DFT results

Q: What does DFT (r2SCAN) give for KLiBeH4 (P63) (remark: the crystal is unstable)?
A: The energy to give off H2 is 0.54 eV per molecule.

Q: What does r2SCAN+U+rVV10 give for Mn3WO6 (R-3)?
A: The volume is 11.9 Å³/atom.
Experiment gives it a volume of 11.96 Å³/atom (diffraction).

Task: estimate the hybrid DFT (HSE06) result for AgMgGaSe3 (C2221).
Answer: computed least direct gap 2.06 eV

Task: estimate the DFT (r2SCAN) result for BeCdSi2P4 (I-4).
Answer: formation energy -0.32 eV/atom